Calculated properties

compound; symmetry; functional; mean atomic volume [Å³ per atom]; measured
Pb; Im-3m; r²SCAN; 31; Pb (Fm-3m): volume = 30.32 Å³/atom (diffraction)